First-principles data

With HSEsol, we obtain for As$_{3}$Ba (P2$_{1}$/c) a calculated band gap E$_{g}$ of 1.54 eV. With HSE, we obtain for Cr$_{3}$CsRb$_{2}$Se$_{6}$ (Cm) a calculated band gap E$_{g}$ of 1.67 eV. Calculations on a (100) slab of MoNiP$_{2}$Sr (I$\bar{4}$m2) (t$_{film}$ = 7.8 Å) with r²SCAN yield a work function φ of 4.00 eV. Calculations on Br$_{3}$SbSr$_{3}$ (Pm$\bar{3}$m) with B1WC yield a calculated max. energy gap near E$_{F}$ of 2.344 eV and a calculated gap between the highest occupied and lowest unoccupied levels of 2.344 eV. Calculations on C$_{2}$TiW (Pmm2) with HSE yield a DOS within ~0.4 eV of E$_{F}$ of 0.513 states/eV per atom. With PET-MAD-S 1.6 (machine-learned potential), we obtain for BiFrZn (P$\bar{6}$m2) an enthalpy of formation of -0.35 eV per atom. With HSE, we obtain for the (110) surface of M-type GdTaO4 (C2/c) (4.8 Å film) a net magnetic moment μ of 1.17 Bohr magnetons per atom. Calculations on a (11$\bar{2}$0) slab of Fe$_{5}$Ge (P$\bar{3}$m1) (t$_{film}$ = 6.0 Å) with HSE yield a calculated band gap E$_{g}$ of 0.00 eV. Calculations on a (110) slab of ordered Hf$_{0.5}$Zr$_{0.5}$O$_{2}$ (I4$_{1}$/amd) (t$_{film}$ = 5.3 Å) with DFT-LDA yield a conduction band minimum below the vacuum level of 2.25 eV. Calculations on Ag$_{2}$S$_{6}$TeV$_{3}$ (P$\bar{6}$2m) with SG4 (remark: doubtful: it includes the strain energy of another functional's geometry) yield an enthalpy of formation of -0.78 eV per atom. With HSEsol, we obtain for BaO$_{6}$SeSrZn (F$\bar{4}$3m) (remark: doubtful: the cell and its end members may not have kept one structure) a ΔE$_{mix}$ vs. Fm$\bar{3}$m Ba$_{2}$ZnSeO$_{6}$ and Fm$\bar{3}$m Sr$_{2}$ZnSeO$_{6}$ of 9.255 meV per atom. With HSE, we obtain for a neutral interstitial Ar atom (Ar$_\text{i}$) in I$_{4}$In$_{2}$KNa (P2/m) (32-site supercell) a max. displacement of host atoms of 2.798 angstrom. With PBE0, we obtain for Bi substituting for Hf in BaHfS3 (Cmmm) (1 in 6) a calculated max. energy gap near E$_{F}$ of 1.574 eV, a calculated gap between the highest occupied and lowest unoccupied levels of 1.030 eV, a total magnetic moment per cell of 1 Bohr magnetons and a max. atomic spin moment m$_{s}$ of 0.212 Bohr magnetons. In the lab, Co2GaMn (Fm-3m) shows a band gap of 0 eV (a metal, no gap). Calculations on Heusler Co$_{2}$GaMn with HSEsol yield a calculated band gap E$_{g}$ of 0.00 eV. With DFT-LDA, we obtain for an atomically thin sheet of SnTe$_{2}$ (R$\bar{3}$m) (1-layer slab) a work function φ of 5.22 eV. With GGA-PBEsol, we obtain for Au$_{2}$In$_{7}$Sr$_{3}$ (C2/m) a cell volume per atom of 25.9 Å³/atom. Calculations on a neutral Mo-on-Ni antisite in MoPtNi4 (F-43m) (24-atom cell) with r²SCAN yield a mean outward relaxation of the nearest neighbours around the defect of 0.028 angstrom and a max. displacement of host atoms of 0.053 angstrom. With r2SCAN+SOC, we obtain for a (100) slab of HgPb$_{2}$S$_{3}$ (C2/m) (t$_{film}$ = 18.0 Å) a calculated band gap E$_{g}$ of 0.75 eV. Calculations on La2PdAs2 (P63/mmc) with r²SCAN yield a DOS within ~0.4 eV of E$_{F}$ of 0.215 states/eV per atom. Calculations on a neutral In vacancy (V$_\text{In}$) (site 1 of 2) in FeIn$_{2}$Rh$_{4}$Zn (P4/mmm) (relative to the pure elements, supercell of 32 atoms) with SevenNet-l3i5 (machine-learned potential) yield an E$_{f}$ of 2.40 eV. In the lab, undoped P2SiZn (chalcopyrite, I-42d) shows a band gap of 2.1 eV. Calculations on a Ru atom occupying a Zn lattice site (Ru$_\text{Zn}$) in chalcopyrite P$_{2}$SiZn (x_Ru = 10%) with HSE (remark: doubtful) yield a calculated max. energy gap near E$_{F}$ of 1.030 eV. Calculations on a P atom occupying an As lattice site (P$_\text{As}$) (site 3 of 5) in Al$_{4}$As$_{5}$In$_{4}$Sb$_{3}$ (Cm) (site fraction 1/10) with HISS+SOC yield a calculated max. energy gap near E$_{F}$ of 1.083 eV and a calculated gap between the highest occupied and lowest unoccupied levels of 1.083 eV. With PET-OMat-S (machine-learned potential), we obtain for Co$_{6}$Ir$_{3}$RhRu$_{4}$ (Pm) a transverse acoustic velocity v$_{T}$ in polycrystalline form of 3.207 km/s and a θ$_{D}$ from the mean sound velocity of 451.2 K. With HSE, we obtain for the (001) surface of Al2GeO5 (Cmcm) (4.7 Å film) a surface energy of 1.79 J/m². With GGA-PBEsol, we obtain for an Al atom occupying a Fe lattice site (Al$_\text{Fe}$) in L12 FePd$_{3}$ (Pm$\bar{3}$m) (x_Al = 12.5%) a DOS within ~0.4 eV of E$_{F}$ of 0.956 states/eV per atom, a spin polarization near the Fermi level of -40.64 %, a total magnetic moment per cell of 30 Bohr magnetons and a max. atomic spin moment m$_{s}$ of 3.318 Bohr magnetons. With optB88-vdW, we obtain for a (110) slab of Cu$_{2}$Hf$_{3}$Ru (P4/mmm) (t$_{film}$ = 9.1 Å) a DOS within ~0.2 eV of E$_{F}$ of 0.811 states/eV per atom. Calculations on Mg3Zn3SeO5 (R32) with MACE-MPA-0+D3(BJ) (machine-learned potential) (remark: doubtful: the cell and its end members may not have kept one structure) yield a ΔE$_{mix}$ vs. P$\bar{6}$m2 MgZnO$_{2}$ and P$\bar{6}$m2 MgZnSe$_{2}$ of 152.3 meV per atom. Calculations on K5LiSb2 (R-3m) with WC yield a cell volume per atom of 37.3 Å³/atom. Calculations on Ta5W3 (P4/mmm) with r2SCAN+SOC yield an enthalpy of formation of -0.08 eV per atom. With r²SCAN, we obtain for a Zn atom occupying an Au lattice site (Zn$_\text{Au}$) in AuBa$_{2}$Ge$_{3}$Pd$_{4}$ (P$\bar{4}$m2) (site fraction 1/4) a substitution energy E$_{sub}$ of -0.32 eV. With SOGGA, we obtain for a Ga atom occupying a Mo lattice site (Ga$_\text{Mo}$) in WC-type CMo (site fraction 1/18) a DOS within ~0.4 eV of E$_{F}$ of 0.300 states/eV per atom. Calculations on In$_{2}$MnMoO$_{6}$ (R3) with GGA-PBEsol yield an enthalpy of formation of -1.58 eV per atom.